Calculated properties

Q: What does LDA give for HfPtVS$_6$ (space group #149)?
A: The density of states within about 0.4 eV of the Fermi energy is 0.414 states/eV per atom, the spin polarization ratio near the Fermi energy is 77.82 % and the highest spin moment of any atom is 0.998 μ_B.

Q: What does Stillinger-Weber (force field) give for Cd6S4SeTe (space group P3m1)?
A: The bulk modulus B$_0$ is 57 GPa.

Q: What does MACE-MPA-0 (machine-learned potential) give for LaScOTe2 (space group P4/nmm)?
A: The stiffness matrix element C44 is 20.40 GPa, the ν$_{VRH}$ is 0.276, the aggregate compressional wave velocity V$_P$ is 3.845 km s⁻¹, the S-wave velocity of the polycrystalline material is 2.139 km s⁻¹ and the elastic-constant Debye temperature T$_D$ is 239.5 K.

Task: estimate the mTASK result for molybdenum diselenide (space group #187) (at 1.5 GPa) (remark: doubtful).
Answer: conduction-band effective mass 0.67 m_0
In experiments on MoSe2 (1H monolayer, P63/mmc), the electron mass is 0.8 m_e (monolayer, temperature dependence of Shubnikov-de Haas oscillation amplitude).

Q: What does PBEsol give for palladium chloride (space group #205) (remark: doubtful: the cell is unstable against strain in DFT)?
A: The bulk modulus B$_0$ is 86 GPa.

Q: What does PBEsol give for TaWIr$_6$ (space group #187) ((0001) plane strained biaxially by +1%)?
A: The average volume per atom is 15 Å3/atom.

Task: estimate the PBEsol result for NaInHfF$_6$ (space group #149) ((10$\bar{1}$0) plane strained biaxially by +2%).
Answer: average volume per atom 18 Å3/atom

Task: estimate the PBEsol result for Ba$_2$YZrO$_6$ (space group #12) (at 5 GPa).
Answer: average volume per atom 15 Å3/atom

Task: estimate the r2SCAN result for TaMn$_2$In (space group #123) (ferromagnetic (001) planes stacked antiferromagnetically).
Answer: average volume per atom 17 Å3/atom

Q: What does SevenNet-0 (machine-learned potential) give for Li$_3$BiO$_4$ (space group #139)?
A: The average volume per atom is 10 Å3/atom.

Q: What does HSEsol give for Bi$_2$RuAlO$_6$ (space group #148) ((0001) plane strained biaxially by +1%)?
A: The highest spin moment of any atom is 0.768 μ_B.

Task: estimate the r2SCAN result for In$_3$AlAs$_4$ (space group #6) (P1 ordered phase, 42% dissimilar pairs).
Answer: E$_{form}$ -0.4 eV/atom

Q: What does rVV10 give for C$_6$H$_4$ClNO$_2$ (space group #1) (at 2 GPa)?
A: The theoretical minimum direct band gap is 3.163 eV.

Q: What does HSE06 give for face-centered cubic cobalt (remark: doubtful: it includes the strain energy of another functional's geometry)?
A: The total energy with respect to the Pm$\bar{3}$n structure is -134.9 meV atom⁻¹.

Task: estimate the r²SCAN+rVV10 result for NiTa$_2$F$_{12}$ (space group #2).
Answer: E$_{form}$ -3.3 eV/atom

Q: What does PET-OMAD-S+D3(BJ) (machine-learned potential) give for In$_4$Te$_2$SeS (space group #160)?
A: The Hill-averaged shear modulus G$_H$ is 16.34 GPa, the Young's modulus (Voigt–Reuss–Hill average) is 42.17 GPa, the stiffness matrix element C11 is 61.09 GPa, the stiffness matrix element C12 is 23.54 GPa, the stiffness matrix element C13 is 20.74 GPa and the stiffness matrix element C33 is 50.53 GPa.